Calculated properties

crystal & symmetry & case & measured & functional & remark & result \\
\hline
AuInSn & P4_2/mmc & - & - & PET-MAD-S 1.6 (machine-learned potential) & - & average volume per atom 24.6 Å³/atom \\
Ag3TaSe4 & P-43m & - & - & r2SCAN meta-GGA & - & lowest optical phonon frequency at Γ (imaginary shown as negative) 35.71 cm-1; mean κ_lat (T = 300 K) 1.922 W/(m·K); direction-averaged lattice contribution to the thermal conductivity at 300 K with every element isotopically pure 1.929 W/(m·K) \\
Hg4SSe2Te & C2/m & - & - & r2SCAN meta-GGA & without LO-TO splitting & highest phonon wavenumber at q = 0 (without LO–TO splitting) 172 cm-1 \\
LaCuO2 & P6_3/mmc & - & LaCuO2 (R-3m): volume = 18.10 Å³/atom (diffraction) & PBEsol+U & - & average volume per atom 17.9 Å³/atom \\
Sc2AuAl3 & Pmm2 & - & - & DFT (PBEsol) & - & average volume per atom 18.1 Å³/atom \\
β-ZrMo2O8 & - & -2.25% uniaxial strain along [001] & - & LC-ωPBE & - & calculated energy gap 9.79 eV \\
Ga5As4P & Imm2 & - & Ga5As4P (alloy, F-43m): band gap = 1.62 eV (300 K) & HSE06 hybrid DFT & - & calculated energy gap 1.63 eV \\
Sc2As & P4/nmm & - & - & DFT (PBEsol) & - & compression modulus 91 GPa \\
Sc6O & P-31m & -3% uniaxial strain along [0001] & - & r2SCAN+D3(BJ)-ATM & - & density of electronic states g(E) within roughly 0.2 eV on either side of the Fermi level 1.347 states/eV per atom; E(ε) − E(0) 6.855 meV atom⁻¹; uniaxial stress σ (positive in tension) -3.703 GPa \\
Ta2FeCoNi4 & Cmmm & - & - & PET-OMat-S (machine-learned potential) & - & VRH shear modulus G 92.83 GPa; polycrystalline Young's modulus (Hill) 240.0 GPa; maximum phonon frequency at Γ (simulation cell) 254.3 cm-1; excess enthalpy over a mechanical mixture of I4/mmm TaCoNi2 and I4/mmm TaFeNi2 4.283 meV atom⁻¹; Voigt-Reuss-Hill Poisson ratio ν_VRH 0.293; polycrystalline longitudinal sound velocity 5.146 km s⁻¹ \\
Ga2STe2 & Imm2 & - & - & SCAN & - & average volume per atom 28.8 Å³/atom \\
scheelite-type ScVO4 & I41/a & +2% biaxial strain in the (110) plane, other dimensions held & - & r2SCAN meta-GGA & - & lowest optical phonon frequency at Γ (imaginary shown as negative) 158.6 cm-1; mean clamped-ion dielectric constant 5.459; polarization-averaged long-wavelength refractive index 2.337 \\
hexagonal ZrO & P-62m & +1.6% uniaxial strain along [1-100] & - & LAK & - & density of electronic states g(E) within roughly 0.2 eV on either side of the Fermi level 0.027 states/eV per atom; E(ε) − E(0) 2.608 meV atom⁻¹; uniaxial stress σ (positive in tension) 4.527 GPa \\
tetragonal GeS2 & I-42d & on the lattice of SiS2 & unstrained GeS2 (phase not stated): band gap = 3.4 eV & DFT (PBEsol) & - & calculated energy gap 2.12 eV \\
V3Mo2Pd & P4/mmm & - & - & BLYP & doubtful: it includes the strain energy of another functional's geometry & heat of formation -0.09 eV/atom \\
CoPd3 & P4/mmm & +2% biaxial strain in the (001) plane, other dimensions held & unstrained CoPd3 (alloy, Fm-3m): ordered moment = 2 μB (for Co, neutron diffuse scattering) & DFT (PBEsol) & - & density of electronic states g(E) within roughly 0.2 eV on either side of the Fermi level 1.080 states/eV per atom; average electron speed at the Fermi level 3.335 10⁵ m/s; spin polarisation of the electronic states near the Fermi level -58.99 %; maximum local spin moment 2.111 Bohr magnetons; half-trace of the in-plane stress tensor (compression negative) 7.827 GPa \\